Computed values

[DFT-HSE06] Al3Cu3NbTa (space group #99), biaxially strained by +1.5% in the (001) plane (remark: without LO-TO splitting): highest-frequency Γ mode without LO–TO splitting = 325 1/cm
[DFT-PBEsol] CuPS (space group Pnma) (remark: without LO-TO splitting): highest-frequency Γ mode without LO–TO splitting = 471 1/cm
[DFT-r2SCAN] ZrHfSi2O8 (space group #82), biaxially strained by -2.4% in the (001) plane (remark: without LO-TO splitting): highest-frequency Γ mode without LO–TO splitting = 941 1/cm [measured: unstrained ZrHfSi2O8 (alloy, I41/amd): highest zone-centre phonon = 1014 cm⁻¹ (Raman spectroscopy)]
[MACE-MPA-0 (machine-learned potential)] ZnNi4La2Ge3 (space group #115), at the lattice parameters of La2Rh4ZnGe3 (remark: without LO-TO splitting): highest-frequency Γ mode without LO–TO splitting = 168 1/cm
[Stillinger-Weber (force field)] ZnCd3S3Te (space group #156), biaxially strained by +3% in the (0001) plane (remark: without LO-TO splitting): highest-frequency Γ mode without LO–TO splitting = 438 1/cm
[DFT-PBEsol] Nb2SrBa2O8 (space group #166) (remark: without LO-TO splitting): highest-frequency Γ mode without LO–TO splitting = 866 1/cm
[PET-OMat-S (machine-learned potential)] AgCu2Al4 (space group Cmmm) (remark: without LO-TO splitting): highest-frequency Γ mode without LO–TO splitting = 324 1/cm
[PET-OMat-S (machine-learned potential)] B7P3As2Sb2 (space group #160) (remark: without LO-TO splitting): highest-frequency Γ mode without LO–TO splitting = 770 1/cm
[MACE-MPA-0 (machine-learned potential)] In4Sb3Bi (space group #215), biaxially strained by +1.5% in the (001) plane (remark: without LO-TO splitting): highest-frequency Γ mode without LO–TO splitting = 166 1/cm
[DFT-PBEsol] Ag3SbO4 (space group #218), +1% [110] uniaxial strain (remark: without LO-TO splitting): highest-frequency Γ mode without LO–TO splitting = 620 1/cm
[DFT-PBEsol] wurtzite ZnSe (space group #186), +0.5% [11-20] uniaxial strain (remark: without LO-TO splitting): highest-frequency Γ mode without LO–TO splitting = 214 1/cm [measured: unstrained ZnSe (zincblende, F-43m): highest zone-centre phonon = 207 cm⁻¹ (Raman scattering)]
[DFT-PBEsol] Sn7S2Se2Te3 (space group #12), at the lattice parameters of Pb7S2Se2Te3 (remark: without LO-TO splitting): highest-frequency Γ mode without LO–TO splitting = 161 1/cm
[DFT-PBEsol] BiIn (space group #129) (remark: without LO-TO splitting): highest-frequency Γ mode without LO–TO splitting = 117 1/cm
[DFT (LDA)] cubic Laves phase Cr2Nb, biaxially strained by +1.5% in the (001) plane (remark: without LO-TO splitting): highest-frequency Γ mode without LO–TO splitting = 423 1/cm
[SevenNet-0 (machine-learned potential)] Al4CuNi3 (space group #123) (remark: without LO-TO splitting): highest-frequency Γ mode without LO–TO splitting = 328 1/cm
[PET-OMat-S (machine-learned potential)] ZrSi2-type HfSi2 (remark: without LO-TO splitting): highest-frequency Γ mode without LO–TO splitting = 422 1/cm
[DFT-r2SCAN] ordered In0.75Al0.25Sb (space group #6) (remark: without LO-TO splitting): highest-frequency Γ mode without LO–TO splitting = 298 1/cm
[DFT-PBEsol] Ag3Au (space group #139), biaxially strained by -1% in the (001) plane (remark: without LO-TO splitting): highest-frequency Γ mode without LO–TO splitting = 172 1/cm
[HSE06+D3] CH2ClF (space group P21), at 1 GPa (remark: without LO-TO splitting): highest-frequency Γ mode without LO–TO splitting = 3224 1/cm
[PET-OMat-S (machine-learned potential)] VO2 (space group #225), at the lattice parameters of CrO2 (remark: without LO-TO splitting): highest-frequency Γ mode without LO–TO splitting = 560 1/cm [measured: unstrained VO2 (low-temperature phase, P21/c): highest zone-centre phonon = 710 cm⁻¹ (infrared-active, E perpendicular to a_m, infrared spectroscopy)]
[rVV10] V2MoS6 (space group #148), +1.6% [11-20] uniaxial strain (remark: without LO-TO splitting): highest-frequency Γ mode without LO–TO splitting = 408 1/cm
[DFT-r2SCAN] Mo2V4N3 (space group #5) (remark: without LO-TO splitting): highest-frequency Γ mode without LO–TO splitting = 666 1/cm
[DFT-r2SCAN] Hg3Cd2ZnTe6 (space group #156) (remark: without LO-TO splitting): highest-frequency Γ mode without LO–TO splitting = 179 1/cm
[DFT-PBEsol] CdHOBr (space group #186) (remark: without LO-TO splitting): highest-frequency Γ mode without LO–TO splitting = 3544 1/cm